trigonal ordered ZnS0.5Se0.5 (#156), under uniaxial strain of +1.5% in the [11-20] direction by DFT (PBE) → a-axis lattice constant 3.946 Å, unit-cell parameter c 6.467 Å, density 4.558 g/cm^3, average distance from each atom to its closest neighbor 2.392 Å, min. Zn–1NN distance 2.362 Å, maximum distance from Zn to its first-shell neighbors 2.489 Å
rhombohedral ordered Hf0.4Zr0.6C (#166) by DFT (PBE) → a-axis lattice constant 3.313 Å, unit-cell parameter c 40.58 Å, density 8.921 g/cm^3, average distance from each atom to its closest neighbor 2.339 Å, min. Hf–1NN distance 2.329 Å, maximum distance from Hf to its first-shell neighbors 2.333 Å
monoclinic MoSSe3W (#8), (100) plane strained biaxially by -1.6% by PBE+D3(BJ) → a-axis lattice constant 26.05 Å, unit-cell edge length b 3.194 Å, unit-cell parameter c 5.527 Å, density 8.108 g/cm^3, average distance from each atom to its closest neighbor 2.477 Å, min. Mo–1NN distance 2.399 Å
2H-germanium, (0001) plane strained biaxially by +1.5% by DFT (PBEsol) → a-axis lattice constant 4.068 Å, unit-cell parameter c 6.571 Å, density 5.123 g/cm^3, average distance from each atom to its closest neighbor 2.479 Å, min. Ge–1NN distance 2.479 Å, maximum distance from Ge to its first-shell neighbors 2.483 Å; vs experimental value: Ge (P63/mmc): a = 3.986, c = 6.577 Å (nanostructure, synchrotron X-ray diffraction); unstrained Ge (Fd-3m): density = 5.36 g/cm³ (298 K)
GeZnS2 (P4mm), at 6 GPa by rev-vdW-DF2 → a-axis lattice constant 4.592 Å, unit-cell parameter c 3.395 Å, density 4.688 g/cm^3, average distance from each atom to its closest neighbor 2.401 Å, average S-site bond length (4 nearest neighbors) 2.456 Å
hexagonal ErCo6Ge6 (erbium cobalt germanide) (#191) by DFT (PBE) → a-axis lattice constant 5.090 Å, unit-cell parameter c 7.834 Å
Mn2Cr3O8 (P63mc) by PBE+U → a-axis lattice constant 5.997 Å, unit-cell parameter c 9.084 Å
trigonal CGe2PbSi2 (#156), (0001) plane strained biaxially by -0.8% by rVV10 → a-axis lattice constant 3.250 Å, unit-cell parameter c 12.69 Å, density 6.017 g/cm^3, average distance from each atom to its closest neighbor 2.291 Å, min. Ge–1NN distance 2.421 Å, maximum distance from Ge to its first-shell neighbors 2.547 Å